Calculated properties

With DFT-HSE06, we obtain for hexagonal Ba$_{3}$SbBO$_{3}$ [P6$_{3}$/mmc] a calculated E$_{gap}$ of 2.35 eV. With DFT-r2SCAN, we obtain for LaFeN3 [P-1] a B/G of 2.34, a speed of longitudinal sound waves of 5.44 km/s, a transverse wave speed c$_{T}$ of 2.84 km/s, an average elastic wave velocity v$_{m}$ of 3.18 km/s, a Debye temperature T$_{D}$ of 400 K and a minimum lattice thermal conductivity of 1.1 W m⁻¹ K⁻¹. Calculations on C22H24O2 [P-1] with r2SCAN+rVV10 shifted to the HSE06 gap yield a refractive index at 589 nm in a direction 55° from the a axis of 1.54, a refractive index at 589 nm in a direction 39° from the a axis of 1.95 and a refractive index at 589 nm at 36° to the c axis of 2.03. With DFT-r2SCAN, we obtain for tetragonal Al$_{3}$Fe$_{4}$Ge [P4/mmm] a (ρλ)_max (worst transport axis) of 18.6 ×10⁻¹⁶ Ω m². Calculations on Sc3Ni7Al2 [R-3m] with DFT-r2SCAN yield an average QTAIM atomic volume of Sc of 11.0 Å3, an average QTAIM atomic volume of Ni of 16.4 Å3 and an average QTAIM atomic volume of Al of 7.3 Å3. With DFT-r2SCAN, we obtain for monoclinic LaGeF$_{7}$ [P2$_{1}$/c] an E_above_hull of 0.0 meV atom⁻¹, a cohesion energy of 5.04 eV atom⁻¹ and a density ρ of 4.32 g cm⁻³. Calculations on clinopyroxene-type VLiO$_{3}$ with DFT-r2SCAN yield a r2SCAN band gap before spin-orbit correction of 3.42 eV. Experiment gives it a band gap of 3.1 eV (powder, 295 K, diffuse reflectance). With r2SCAN+rVV10 shifted to the HSE06 gap, we obtain for triclinic C$_{14}$H$_{15}$N$_{5}$S [P$\bar{1}$] a refractive index at 589 nm in a direction 37° from the b axis of 1.59, a refractive index at 589 nm in a direction 39° from the a axis of 2.08 and a refractive index at 589 nm at 49° to the c axis of 3.07. Calculations on trigonal RhPbIO$_{6}$ [P312] with DFT-r2SCAN yield a calculated direct band gap with SOC of 1.37 eV. With DFT-r2SCAN, we obtain for tetragonal ScBa$_{2}$O$_{3}$F [I4mm] a valence-band separation E$_{v1}$ − E$_{v2}$ of 0.31 eV. Calculations on trigonal Zn$_{2}$Au$_{6}$Mg [P$\bar{3}$m1] with DFT-r2SCAN yield a nearest-neighbour bond length d(Mg–Au) of 2.67 Å and a nearest-neighbour bond length d(Au–Zn) of 2.73 Å. Calculations on rhombohedral Bi$_{3}$La$_{8}$SbTe$_{4}$ [R$\bar{3}$m] with r2SCAN+rVV10 (remark: metallic, and in good metals electrons carry most of the heat) yield a B/G of 1.86, a speed of longitudinal sound waves of 3.72 km/s, a transverse wave speed c$_{T}$ of 2.08 km/s, an average elastic wave velocity v$_{m}$ of 2.32 km/s, a Debye temperature T$_{D}$ of 211 K and a minimum lattice thermal conductivity of 0.41 W m⁻¹ K⁻¹.